* LiAgF4 (space group P21/c, no. 14), (001) surface plane, 4.0 Å thin film: PBE+D3(BJ) ionization energy 8.45 eV
* SnGeS2 (space group Pmc21, no. 26), freestanding sheet, 5-layer-thick film: rVV10 (remark: doubtful) ionization energy 3.50 eV
* SnHgSe2 (space group Cm, no. 8), freestanding sheet, 4-layer-thick film: r²SCAN+D3(BJ) (remark: doubtful) ionization energy 5.64 eV
* GaAlPSb (space group R3m, no. 160), (11-20) surface plane, 8.3 Å thin film: DFT (PBEsol) ionization energy 5.03 eV
* HfTiO4 (space group C2/m), (100) surface, 10.0 Å film: DFT (PBEsol) ionization energy 6.04 eV
* moly disulfide (MoS2), freestanding sheet: DFT (PBEsol) ionization energy 5.97 eV
* WSSe, sheet: DFT (PBE) (remark: doubtful) ionization energy 5.78 eV
* hexagonal cadmium(II) telluride, (10-10) surface plane, 15.8 Å thin film: DFT (PBEsol) ionization energy 5.25 eV [experiment: CdTe (F-43m): ionisation energy = 5.72 eV]
* Na3PN2O6 (space group Imm2), (010) surface, 10.5 Å film: r2SCAN meta-GGA ionization energy 5.60 eV
* WMoS3Se, sheet: DFT-LDA (remark: doubtful) ionization energy 6.12 eV
* GeSiP2 (space group Cm, no. 8), freestanding sheet, 2-layer-thick film: PBE+D3 (remark: doubtful) ionization energy 4.88 eV
* α-lithium aluminium oxide, (11-20) surface plane, 8.4 Å thin film: HSE06@PBE ionization energy 7.14 eV
* rutile SnO2 (space group P42/mnm), (100) surface, 11.9 Å film: HSE06@PBE ionization energy 9.30 eV [experiment: SnO2 (rutile, P42/mnm): ionisation energy = 8.5 eV]
* stannic selenide (SnSe2) (space group P6222, no. 180), (10-11) surface plane, 10.1 Å thin film: HSE06 hybrid DFT (remark: doubtful: the cells may differ in a second way, such as a distortion that only some of them made, so their differences needn't come from the stated change) ionization energy 6.48 eV
* rock salt silver monochloride (space group Fm-3m, no. 225), (110) surface plane, 3.8 Å thin film: DFT (PBE) ionization energy 6.02 eV [experiment: AgCl (Fm-3m): ionisation energy = 6 eV (photoemission threshold)]
* ZrPt2Se2S4, freestanding sheet: MS2 ionization energy 6.11 eV
* CdZn4Te5 (space group R3m), (11-20) surface, 4.3 Å film: DFT (PBEsol) ionization energy 5.38 eV
* GaB2As3 (space group Imm2, no. 44), (100) surface plane, 5.4 Å thin film: DFT (PBE) ionization energy 5.29 eV
* AlAs, (110) film, about 12 Å thick, with P for the outermost As: DFT-LDA ionization energy 5.56 eV
* zinc blende boron monophosphide, (110) surface plane, 16.1 Å thin film: HSE06@PBE ionization energy 5.92 eV
* caesium chloride (CsCl), slab cut parallel to the (001) plane, ~11 Å thick, outermost Cs replaced by Ag: DFT (PBE) ionization energy 6.99 eV
* hafnium(IV) sulfide (HfS2), neutral missing Hf atom in a sheet, 36-atom supercell: HSE06@PBE ionization energy 7.01 eV
* Ca4PAsI2 (space group C2/m, no. 12), (010) surface plane, 10.9 Å thin film: DFT (PBE) ionization energy 3.73 eV
* tetragonal zirconium(IV) oxide, (100) surface plane, 5.4 Å thin film: DFT-LDA ionization energy 4.95 eV
* hafnium zirconate (HfZrO4) (space group Cmmm, no. 65), (010) surface plane, 13.8 Å thin film: DFT (PBEsol) ionization energy 7.26 eV
* Ga2AlAsSb2 (space group P3m1, no. 156), (11-20) surface plane, 8.5 Å thin film: r2SCAN meta-GGA ionization energy 5.00 eV
* cubic indium monophosphide (space group F-43m, no. 216), (110) surface plane, 22.8 Å thin film: r2SCAN meta-GGA ionization energy 5.39 eV [experiment: ionisation energy = 5.69 eV (zincblende, (110) face, 300 K, photoemission)]
* SnSb2Te4 (space group R-3m), sheet, 1 layer: DFT (PBE) ionization energy 4.89 eV
* GeSe2O6 (space group P21/c, no. 14), (010) surface plane, 7.0 Å thin film: r2SCAN meta-GGA ionization energy 7.78 eV
* chalcopyrite silver selenogallate, (110) surface plane, 8.6 Å thin film: DFT (PBEsol) ionization energy 5.64 eV
* BiSbSeTe2 (space group R3m, no. 160), freestanding sheet, 2-layer-thick film: optB88-vdW (remark: doubtful) ionization energy 4.83 eV
* InSc2N3 (space group P3m1, no. 156), (11-20) surface plane, 6.9 Å thin film: HSE06 hybrid DFT ionization energy 4.68 eV